DFT results

With DFT (PBE), we obtain for MgSnAs2 in R3m, rhombohedral (-3% uniaxial deformation along [0001]) (remark: doubtful) a density of states within about 0.2 eV of the Fermi level of 0.071 states/eV per atom.
With DFT (PBE), we obtain for LaFeNi4 in P-6m2, hexagonal a density of states within about 0.2 eV of the Fermi level of 0.943 states/eV per atom, a spin polarisation near the Fermi level of -58.08 % and a largest spin moment on one atom of 2.558 μB. In experiments on LaFeNi4 (alloy, P6/mmm), the ordered moment is 2.11 μB (for Fe, 20 K, neutron powder diffraction).
Calculations on IrInP in F-43m (on the lattice of IrInAs) with r2SCAN meta-GGA yield a density of states within about 0.2 eV of the Fermi level of 0.540 states/eV per atom and a mean Fermi velocity of 5.598 10⁵ m/s.
Calculations on RhPtPb4 in I422, tetragonal with r2SCAN meta-GGA yield a density of states within about 0.2 eV of the Fermi level of 0.535 states/eV per atom.
Calculations on ordered Ta0.5Nb0.5Co3 in P-6m2, hexagonal with DFT (PBEsol) yield a density of states within about 0.2 eV of the Fermi level of 0.937 states/eV per atom.
With revPBE+D3(BJ), we obtain for SnSe2 in P6_3/mmc, hexagonal a density of states within about 0.2 eV of the Fermi level of 0.394 states/eV per atom and an energy relative to the octahedral (1T) structure of 203.3 meV/atom.
Calculations on ordered Hf0.75Zr0.25 in Pmm2, orthorhombic with r2SCAN meta-GGA yield a density of states within about 0.2 eV of the Fermi level of 0.682 states/eV per atom and a mean Fermi velocity of 3.907 10⁵ m/s.
With revTPSS, we obtain for TaVRu2 in P4/mmm (-2.25% biaxial strain in the (001) plane) a density of states within about 0.2 eV of the Fermi level of 0.807 states/eV per atom and a mean Fermi velocity of 4.125 10⁵ m/s.
With PBEsol+D3(BJ), we obtain for AgCuPdSn in R3m, rhombohedral (under 12 GPa) a density of states within about 0.2 eV of the Fermi level of 0.314 states/eV per atom.
With r2SCAN meta-GGA, we obtain for MoCrSi2 in P21 (-1.6% biaxial strain in the (100) plane) a density of states within about 0.2 eV of the Fermi level of 0.792 states/eV per atom, an energy relative to the unstrained cell of 9.828 meV/atom and a mean in-plane stress, positive in tension of -7.564 GPa.
Calculations on ScB3N4 in Imm2, orthorhombic (using the AlB3N4 cell parameters) with r²SCAN+rVV10 yield a density of states within about 0.2 eV of the Fermi level of 0.170 states/eV per atom.
Calculations on hexagonal diamond Sn with DFT (PBE) yield a density of states within about 0.2 eV of the Fermi level of 0.055 states/eV per atom, a shear modulus (Hill average) of 21.28 GPa, a Young's modulus (Hill average) of 53.40 GPa, an elastic constant C11 of 67.46 GPa, an elastic constant C12 of 24.10 GPa and an elastic constant C13 of 16.34 GPa. Measurements on Sn (I41/amd) find a Young's modulus of 55 GPa (polycrystal, rolled). Measurements on Sn (tetragonal, I41/amd) find a shear modulus of 18 GPa (298 K).